First-principles data

When FeCoNi₂ in No. 216 (at 3 GPa) is calculated with DFT-PBE, the volume is 11 Å³/atom.
We ran SevenNet-l3i5 (machine-learned potential) on Mg₅ZnO₆ in No. 10 (-3.6% uniaxial strain along [001]) and found that its volume is 10 Å³/atom.
We ran DFT-PBEsol on BaSrPdO₃ in No. 44 (at 12 GPa) and found that its volume is 15 Å³/atom.
We ran AM05 on ordered Cu₃Sn₀.₅Si₀.₅ in No. 25 (-1.2% uniaxial strain along [010]) and found that its volume is 13 Å³/atom.
We ran DFT-PBE on Mg₂CdZn₂O₅ in No. 160 (-2% uniaxial strain along [11-20]) and found that its volume is 13 Å³/atom.
When CoPtAgAl in No. 99 is calculated with SevenNet-l3i5 (machine-learned potential), the volume is 14 Å³/atom.
When ordered Mg₀.₂₅Zn₀.₇₅O in No. 156 (-0.5% biaxial strain in the (0001) plane) is calculated with DFT (LDA), the volume is 11 Å³/atom.
We ran PET-OMat-S (machine-learned potential) on CoSe in P63/mmc (-1.2% uniaxial strain along [0001]) and found that its volume is 15 Å³/atom. When unstrained CoSe (P63/mmc) is measured, the volume is 15.12 Å³/atom (diffraction).
When CoNiCuSn in No. 11 (-0.75% uniaxial strain along [001]) is calculated with MACE-MPA-0 (machine-learned potential), the volume is 13 Å³/atom.
We ran DFT-PBE on Cs-I (+3% biaxial strain in the (111) plane) and found that its volume is 121 Å³/atom. As measured, unstrained Cs (Im-3m) has a volume of 110.45 Å³/atom (5 K, diffraction).
We ran EAM (force field) on Mg₂PtPb in No. 194 (at 2 GPa) and found that its volume is 22 Å³/atom.
When Cu in Fm-3m is calculated with DFT-PBE, the volume is 12 Å³/atom. In the lab, Cu (Fm-3m) shows a volume of 11.79 Å³/atom (293 K, diffraction).
When CsLiTa₂O₆ in No. 38 is calculated with DFT-PBE, the volume is 14 Å³/atom.
We ran EAM (force field) on Co₂CuAl in No. 123 and found that its volume is 12 Å³/atom.
We ran DFT-PBE on Zr₄Mo₅Fe₃ in No. 12 and found that its volume is 17 Å³/atom.
We ran SCAN on KI in No. 225 and found that its volume is 44 Å³/atom. As measured, it has a volume of 43.78 Å³/atom (diffraction).
We ran rev-vdW-DF2 on WMoAs2I2 in P-6m2 and found that its volume is 21 Å³/atom.
We ran SCAN on L12 TaIr3 in Pm-3m and found that its volume is 14 Å³/atom. When it is measured, the volume is 14.67 Å³/atom (diffraction).
We ran DFT-PBE on B2 RhAl in No. 221 and found that its volume is 14 Å³/atom.
When C14 ScFe2 in P63/mmc (-1% biaxial strain in the (10-10) plane) is calculated with DFT-PBEsol, the volume is 13 Å³/atom. Measurements on unstrained ScFe2 (Fd-3m) find a volume of 14.53 Å³/atom (diffraction).
When ordered Ti₁.₅Zr₁.₅C₂ in No. 156 is calculated with DFT (LDA), the volume is 13 Å³/atom.
We ran WC on Si2GeSn in P3m1 and found that its volume is 24 Å³/atom.
When YAgOTe in No. 156 is calculated with DFT-PBEsol, the volume is 22 Å³/atom.
We ran rSCAN on ordered W₀.₅Mo₀.₅N in No. 26 and found that its volume is 10 Å³/atom.
We ran PBE+D3(BJ) on InSbSeTe₂ in No. 160 and found that its volume is 29 Å³/atom.
We ran DFT-PBE on Hf₂GeSiO₈ in No. 44 and found that its volume is 11 Å³/atom.
When Li₂TaAsO₆ in No. 146 is calculated with CHGNet 0.3.0+D3(BJ) (machine-learned potential), the volume is 10 Å³/atom.
We ran PET-MAD-S 1.6 (machine-learned potential) on AuGaTe2 in I4/mcm and found that its volume is 27 Å³/atom.
When NiNaF₃ in No. 221 is calculated with PBE+U (remark: doubtful), the volume is 12 Å³/atom. Measurements on NiNaF3 (Pnma) find a volume of 11.42 Å³/atom (293 K, diffraction).
When Pb3C2Ge in P3m1 is calculated with PET-MAD-S 1.6 (machine-learned potential), the volume is 23 Å³/atom.
When Mg3Sb2 in P-3m1 (+1% biaxial strain in the (11-20) plane) is calculated with PET-OMat-S (machine-learned potential), the volume is 27 Å³/atom. Experiment gives unstrained Mg3Sb2 (P-3m1) a volume of 26.18 Å³/atom (diffraction).
When In3GaO6 in R3 (+2% biaxial strain in the (0001) plane) is calculated with MACE-MPA-0 (machine-learned potential), the volume is 13 Å³/atom.